DFT results

When Au2Ag2Sn3 (Amm2) is calculated with PET-OMat-S (machine-learned potential), the formation enthalpy is -0.01 eV atom⁻¹.

When Hf2Ti2IrCu (P4/mmm) (ε_biax = -3.6% in the (001) plane) is calculated with r²SCAN, the unit-cell edge length a is 2.981 angstrom, the c is 11.08 angstrom, the density is 11.95 g/cm3, the mean distance to the closest neighbouring atom is 2.746 angstrom, the minimum first-shell coordination distance d_min of Ir is 2.675 angstrom and the maximum distance from Ir to its first-shell neighbors is 2.675 angstrom.

When Pt3Cu3Ga2 (Pmmm) is calculated with HSE, the average volume per atom is 13.7 Å³ per atom.

When HfRe2S3Se2Te (Cm) is calculated with r2SCAN+rVV10, the average volume per atom is 20.7 Å³ per atom.

When BaCa3Se4 (Cmmm) is calculated with GGA-PBEsol, the hole eff. mass (directional harmonic avg.) is 0.413 m₀, the arithmetic mean of the Voigt and Reuss shear moduli is 29.72 GPa, the Young's modulus E in the Hill approximation is 73.99 GPa, the Poisson's ratio ν_H in the Hill approximation is 0.245 and the longitudinal sound velocity v_l (polycrystalline) is 4.536 km s⁻¹.

We ran LDA+U on Y2ScTiO6 (R-3) and found that its m_e* is 0.74 m₀.

When PbHg3Te4 (I-42m) is calculated with DFT-LDA (remark: doubtful: the gap is so narrow that the bands may be inverted), the m_e* is 0.17 m₀.

We ran r²SCAN on CsCl-type TiAu and found that its avg. Fermi velocity v_F is 3.639 10⁵ m/s, its degree of spin polarisation around E_F is 21.75 % and its highest spin magnetic moment among all atomic sites is 0.830 μ_B. As measured, TiAu (orthorhombic Pmma) has an ordered moment of 0.15 μB (for Ti, neutron diffraction).

When brookite TiO2 (Pbca) (strained +4.5% in shear between [010] and [001]) is calculated with CHGNet 0.3.0 (machine-learned potential), the energy difference ΔE with respect to the unstrained lattice is 3.805 meV per atom and the shear stress is 2.595 GPa.

When Sr4Sb2Se (I4/mmm) is calculated with AM05, the theoretical min. direct gap is 0.602 eV.

We ran GGA-PBEsol on V2Te (C2/m) and found that its average volume per atom is 17.0 Å³ per atom.

We ran HSE on Ta2Ir (I4/mmm) (-2% [001] uniaxial strain) and found that its density of states within about 0.2 eV of the Fermi energy is 0.762 states/eV per atom and its avg. Fermi velocity v_F is 4.230 10⁵ m/s.

We ran r2SCAN+D3(BJ) on CdPbF6 (R-3) and found that its average volume per atom is 11.9 Å³ per atom.

When SnTiTe4 (P2/m) is calculated with r2SCAN+rVV10, the mean Sn-site bond distance (CN = 6) is 2.958 angstrom.

We ran r²SCAN on Ti3Ni4Ge2Si2 (Immm) (ε_biax = -1% in the (001) plane) and found that its unit-cell edge length a is 3.693 angstrom, its b is 6.270 angstrom, its c is 12.36 angstrom, its density is 6.726 g/cm3, its mean distance to the closest neighbouring atom is 2.389 angstrom and its minimum first-shell coordination distance d_min of Si is 2.271 angstrom.

When Y2RePt3Si4 (P-4m2) is calculated with GGA-PBEsol, the lowest zone-centre optic mode frequency (negative when imaginary) is 63.58 1/cm.

We ran GGA-PBEsol on ordered NaMg0.5Hg0.5F3 (R3) (ordered, space group R3, 50% unlike pairs) and found that its average volume per atom is 13.1 Å³ per atom.

We ran PET-OMat-S (machine-learned potential) on FeTlAl (I4mm) and found that its arithmetic mean of the Voigt and Reuss shear moduli is 22.14 GPa, its Young's modulus E in the Hill approximation is 59.67 GPa, its second-order elastic constant C11 is 93.04 GPa, its second-order elastic constant C12 is 62.41 GPa, its second-order elastic constant C13 is 48.78 GPa and its second-order elastic constant C33 is 84.80 GPa.

When MoPt3 (Pm-3m) is calculated with MACE-MPA-0 (machine-learned potential), the average volume per atom is 15.7 Å³ per atom.

When Ti2RuGe2 (P4/mbm) is calculated with PET-OMat-S (machine-learned potential) (remark: without LO-TO splitting), the maximum zone-center phonon frequency (no LO-TO splitting) is 302 1/cm.

We ran TM on CrPd5Te (P4/mmm) and found that its net spin moment is 0.00 Bohr magnetons per atom.

We ran PET-MAD-S 1.6+D3(BJ) (machine-learned potential) on Na4ZnP2 (R-3m) and found that its arithmetic mean of the Voigt and Reuss shear moduli is 12.85 GPa, its Young's modulus E in the Hill approximation is 33.35 GPa, its second-order elastic constant C11 is 53.91 GPa, its second-order elastic constant C12 is 11.32 GPa, its second-order elastic constant C13 is 11.90 GPa and its second-order elastic constant C33 is 71.15 GPa.

When Sr2Ca2Sb2S (I4/mmm) (strained +2.25% in shear between [001] and [110]) is calculated with PET-OMAD-S (machine-learned potential), the energy difference ΔE with respect to the unstrained lattice is 1.016 meV per atom and the shear stress is 0.436 GPa.

We ran rVV10 on ordered Hf0.25Zr0.5Ti0.25Te2 (P2/m) (pressurized to 8 GPa) and found that its density of states within about 0.4 eV of the Fermi energy is 0.394 states/eV per atom.